At the r2SCAN level, Au$_{2}$GaZn (P6$_{3}$/mmc, No. 194) shows a cell length a of 4.320 Å, a c lattice constant of 8.628 Å, a volumetric mass density of 12.60 g/cm³, a mean distance to the closest neighbouring atom of 2.675 Å, a min. Ga–1NN distance of 2.621 Å and a maximum distance from Ga to its first-shell neighbors of 2.621 Å. According to PBEsol, HfZn$_{7}$ (Fm-3m, No. 225) has a density of states N(E) averaged over approximately E$_{F}$ ± 0.2 eV of 0.637 states/eV per atom, a G$_{H}$ of 28.55 GPa, a Young's modulus E in the Hill approximation of 77.76 GPa, a single-crystal elastic constant C11 of 111.8 GPa, a single-crystal elastic constant C12 of 84.83 GPa and a single-crystal elastic constant C44 of 46.92 GPa. According to r2SCAN+rVV10, I$_{3}$TlZn (C2/m, No. 12) has a median of the optical transition energies of 5.744 eV. According to HSE06, In$_{2}$Sb$_{7}$ (P-31m, No. 162) (remark: doubtful: it includes the strain energy of another functional's geometry) has a ΔH$_{f}$ of 0.24 eV/atom. At the r2SCAN level, kyanite (Al$_{2}$O$_{5}$Si) shows a V/N of 9.2 Å^3/atom. In experiments on Al2O5Si (P-1), the volume is 9.13 Å³/atom (diffraction). At the SevenNet-l3i5 (machine-learned potential) level, F$_{3}$HgTl (Pm-3m, No. 221) (remark: without LO-TO splitting) shows a highest optical phonon frequency at Γ of 349 cm-1. At the PBEsol level, CoNb$_{2}$Ru$_{8}$Ta (Cm, No. 8) (-1% biaxial strain in the (001) plane) shows a V/N of 13.8 Å^3/atom. According to r2SCAN+D3(BJ), C20H17N3O3 (P1) (at 4 GPa) (remark: doubtful) has a directional harmonic mean hole mass ⟨1/m$_{h}$*⟩⁻¹ of 3.157 m0. According to HSE06, Be$_{2}$Mg$_{3}$Se$_{2}$Te$_{3}$ (R3m, No. 160) (-2% biaxial strain in the (0001) plane) has a calculated electronic band gap of 2.12 eV. According to r2SCAN, MgMo$_{5}$Se$_{8}$ (F-43m, No. 216) (remark: doubtful) has an electron effective mass of 0.94 m0. According to PBEsol, Ge$_{4}$HfNi$_{2}$Ti (P4mm, No. 99) has a density of states N(E) averaged over approximately E$_{F}$ ± 0.2 eV of 0.691 states/eV per atom, a G$_{H}$ of 75.08 GPa, a Young's modulus E in the Hill approximation of 190.4 GPa, a single-crystal elastic constant C11 of 221.0 GPa, a single-crystal elastic constant C12 of 91.43 GPa and a single-crystal elastic constant C13 of 102.2 GPa. According to TM, Nb4Ta3Mo2 (P-3m1) (at 2 GPa) has a calculated electronic band gap of 0.00 eV. At the PBEsol level, C$_{2}$Li$_{2}$N$_{2}$SSe (P1, No. 1) (P1 order with 56% unlike pairs) (remark: doubtful: the cell isn't fully relaxed) shows a total energy with respect to the Pm-ordered phase of -0.226 meV atom⁻¹. According to PBEsol, Cl$_{4}$Cu$_{4}$I$_{2}$RbTl (Pm, No. 6) has a V/N of 25.2 Å^3/atom. At the optB88-vdW level, Co$_{2}$O$_{7}$P$_{2}$ (P2$_{1}$/c, No. 14) shows a maximum local spin moment of 2.613 μB. According to r2SCAN+rVV10, Ge3SiC4 (P-6m2) has a ΔH$_{f}$ of 0.66 eV/atom. According to PBEsol, AlIn$_{2}$Sb$_{3}$ (Cm, No. 8) (remark: doubtful: the gap is so narrow that the bands may be inverted) has an electron effective mass of 0.02 m0. At the r2SCAN level, Ba2Cr4As4N (Pmmm) (spins ferromagnetic) shows a density of states N(E) averaged over approximately E$_{F}$ ± 0.4 eV of 0.435 states/eV per atom, a spin polarization near the Fermi level of 43.01 % and a maximum local spin moment of 3.658 μB. According to PBEsol, SeTe$_{7}$Zn$_{8}$ (Pmm2, No. 25) has a directional harmonic mean hole mass ⟨1/m$_{h}$*⟩⁻¹ of 0.210 m0. At the PBEsol level, CaLaNi$_{8}$Sr$_{2}$ (R3m, No. 160) shows a V/N of 15.7 Å^3/atom. According to r2SCAN, Co$_{2}$Sn$_{3}$ (P6$_{3}$/mmc, No. 194) has a ΔH$_{f}$ of 0.11 eV/atom. At the r2SCAN level, CuNi$_{2}$Se$_{6}$ (C2/m, No. 12) (remark: doubtful: it relaxed to a cell whose proportions differ from the given one's by over 8%) shows a Θ$_{D}$ (elastic) of 223.8 K. At the AM05 level, AlNbO$_{7}$Sc$_{2}$ (C2/m, No. 12) (C2/m order with 100% unlike pairs) (remark: doubtful: it includes the strain energy of another functional's geometry) shows a total energy with respect to the Cm-ordered phase of 7.854 meV atom⁻¹. At the optB88-vdW level, PtMoO4 (P2/c) (remark: doubtful: it includes the strain energy of another functional's geometry) shows a ΔH$_{f}$ of -1.50 eV/atom. At the PET-OMat-S (machine-learned potential) level, Zr3MoSe6 (R-3) shows a V/N of 22.5 Å^3/atom. According to rMGGAC, wurtzite ZnTe (P63mc) (+1% uniaxial strain along [11-20]) has an electron effective mass of 0.23 m0. Experiment gives unstrained ZnTe (F-43m) an electron mass of 0.12 m_e (average weighted mass). At the HSE12s level, MnPRh (P-62m, No. 189) (remark: doubtful) shows a V/N of 14.1 Å^3/atom. According to HSE06+D3, C$_{18}$H$_{8}$N$_{4}$O$_{2}$ (C2/m, No. 12) (at 0.5 GPa) has a V/N of 9.6 Å^3/atom. Experimentally, C18H8N4O2 (C2/m) at ambient pressure has a volume of 10.04 Å³/atom (296 K, diffraction). According to PBEsol, Al$_{2}$Bi$_{2}$Li$_{4}$S$_{5}$Se$_{3}$ (P1, No. 1) (on the lattice of Li4Tl2Al2Se3S5) has a directional harmonic mean hole mass ⟨1/m$_{h}$*⟩⁻¹ of 0.919 m0. At the PBEsol level, CrNi$_{6}$Sn (P4/mmm, No. 123) (-1% uniaxial strain along [001]) shows a density of states N(E) averaged over approximately E$_{F}$ ± 0.2 eV of 0.938 states/eV per atom, a spin polarization near the Fermi level of 61.64 %, a maximum local spin moment of 1.677 μB, a MCA energy (positive for easy-axis anisotropy) of -0.002 meV atom⁻¹, a MCA energy density (+ easy axis, − easy plane) of -0.025 MJ/m³ and an orbital moment of the most magnetic element of 0.007 μB. At the PET-OMAD-S (machine-learned potential) level, Al$_{2}$Ge$_{2}$KNa (P4mm, No. 99) (at 8 GPa) (remark: without LO-TO splitting) shows a highest optical phonon frequency at Γ of 361 cm-1. At the HSE06 level, Al$_{7}$Ti (Fm-3m, No. 225) shows a frequency of the lowest Γ-point optical mode (negative values denote imaginary frequencies) of 122.7 cm-1.